First-principles data

Calculations on KBaLuH6 (P-6m2) with r2SCAN+rVV10 yield a magnetic moment per atom of 0.00 μB/atom.

Calculations on MoCd8Hg2CuTe8Se4 (001) (Cm) with r2SCAN+rVV10 (remark: may be polar) yield a surface energy σ of 0.44 J m-2.

With DFT-HSE06, we obtain for Cs5Cd4As2Te2I3 (P4/mmm) a computed lowest direct bandgap of 2.12 eV and a computed energy gap including spin-orbit interaction of 1.94 eV.

Calculations on tI32-BaGe3 with r2SCAN+rVV10 yield an enthalpy of formation of -0.37 eV atom⁻¹.

With r2SCAN+rVV10, we obtain for the (10-10) surface of FeZr6Br12 (R-3) a surface energy σ of 0.27 J m-2.

Calculations on molybdenum technetium carbide (Mo2Tc2C3) (P63/mmc) with DFT-r2SCAN yield a B0 of 359 GPa.

With r2SCAN+rVV10, we obtain for actinium niobium oxide (AcNbO4) (P2/c) a density ρ of 7.28 g/cc, an energy relative to competing phases of 17 meV atom⁻¹ and a cohesive energy (E_coh) of 7.12 eV atom⁻¹.

With DFT-r2SCAN, we obtain for Pt6La4CaNaAs6 (P-3m1) a B0 of 82 GPa.

Calculations on a (101) slab of LiGaO2 (lithium metagallate) (I41/amd) with r2SCAN+rVV10 yield a surface energy σ of 1.13 J m-2.

In the lab, HgIn2Se4 (I-4) shows a volume of 28.00 Å³/atom (diffraction). With r2SCAN+rVV10, we obtain for HgIn2Se4 (mercury indium selenide) (Fd-3m) a mean atomic volume of 26.5 Å3/atom.

With r2SCAN+rVV10, we obtain for lead tin telluride (PbSn7Te8) (R3m) a G of 24 GPa and an elastic modulus of 59 GPa.

Calculations on a neutral vacant silver site in Ag2LiSbS4 (I-4) with r2SCAN+rVV10 yield a total magnetic moment difference (cell with one vacancy minus perfect cell) of 0.00 Bohr magnetons.

With r2SCAN+U, we obtain for BiCu31O48 (R3) a density ρ of 6.37 g/cc, an energy relative to competing phases of 179 meV atom⁻¹ and a total DOS at the Fermi energy of 0.17 per eV per atom.

Calculations on MgCrO4 (magnesium chromate(VI)) (Cmcm) with r2SCAN+U yield a G of 48 GPa and an elastic modulus of 118 GPa.

With r2SCAN+U, we obtain for FeMn2NiMg4O8 (I4/mmm) a B0 of 170 GPa.

Calculations on strontium cerium zirconium oxide (Sr2CeZrO6) (R3) with DFT-r2SCAN yield a magnetic moment per atom of 0.00 μB/atom.

With r2SCAN+rVV10, we obtain for Cd2SCl2 (0001) (P-3m1) a VBM depth below vacuum (semi-local functional) of 7.08 eV and a χ (semilocal DFT) of 4.64 eV.

Calculations on the Ca-Rh-Al compound CaRhAl (Pnma) with DFT-r2SCAN yield a G of 29 GPa and an elastic modulus of 78 GPa.

Calculations on a (110) slab of cesium lanthanum fluoride (Cs3LaF6) (Ia-3) with r2SCAN+rVV10 yield a surface energy σ of 0.34 J m-2.

Calculations on Sr3VO4N (P21/c) with DFT-r2SCAN yield a density ρ of 4.68 g/cc, an energy relative to competing phases of -23 meV atom⁻¹ and a cohesive energy (E_coh) of 5.62 eV atom⁻¹.

With r2SCAN0, we obtain for AlY3Si5ON10 (P2) a computed lowest direct bandgap of 5.38 eV, a computed energy gap including spin-orbit interaction of 5.29 eV, a density ρ of 4.13 g/cc and an energy relative to competing phases of 119 meV atom⁻¹.

With a learned potential, on slabs that it relaxed and DFT didn't, we obtain for Y2O3 (yttrium sesquioxide) (R-3c) a mean surface energy γ of the equilibrium morphology (slabs relaxed by ML force field, not by DFT) of 1.48 J m-2, a fractional contribution of the dominant facet family to the Wulff surface area, using MLFF-relaxed rather than DFT-relaxed slabs of 52 %, an equilibrium morphology flatness from MLFF-optimised slabs without DFT re-optimisation of 1, an equilibrium crystal shape (ECS) elongation from MLFF-relaxed slabs without DFT relaxation of 1.03 and a sphericity of the equilibrium crystal shape from slabs relaxed with a machine-learning potential rather than DFT of 0.94.

With r2SCAN+rVV10, we obtain for a neutral vacant thallium site in TlRbAt4 (I4mm) (Tl-rich chemical potentials) an E_f of 1.86 eV.

With r2SCAN+rVV10, we obtain for indium aluminum sulfide (In4Al2S9) (P21) a B0 of 33 GPa.

With DFT-r2SCAN, we obtain for the (11-1) surface of Ba2Ca3Si2N6 (C2/m) an ionization energy of 1.96 eV.

Calculations on Ga2Cu2Ca5As4S2 (R-3m) with DFT-HSE06 yield a computed band gap Eg of 0.49 eV.

Calculations on the Ba-La-Nd-Au compound BaLaNd2Au3 (Cmcm) with DFT-r2SCAN (remark: 4f levels left out) yield a computed band gap Eg of 0.00 eV.

With DFT-r2SCAN, we obtain for DySe2 (P4/nmm) a G of 40 GPa and an elastic modulus of 104 GPa.

Calculations on PtGe3O8 (Pnn2) with DFT-r2SCAN yield a mean atomic volume of 9.6 Å3/atom.

With DFT-r2SCAN, we obtain for the Pd-Hg-Al compound Pd2Hg2Al (Cmmm) a density ρ of 12.14 g/cc, a cohesive energy (E_coh) of 3.01 eV atom⁻¹ and a total DOS at the Fermi energy of 0.309 per eV per atom.

Measurements on CaSO4 (Cmcm) find a density of 2.96 g/cm³ (CaSO4 II (anhydrite)). With HSEsol, we obtain for anhydrite II (anhydrous calcium sulfate) a computed lowest direct bandgap of 8.66 eV, a density ρ of 3.02 g/cc and an energy relative to competing phases of -248 meV atom⁻¹.

With DFT-r2SCAN, we obtain for Hf26Nb2Mo4C19N13 (P4/mmm) a mean atomic volume of 11.8 Å3/atom.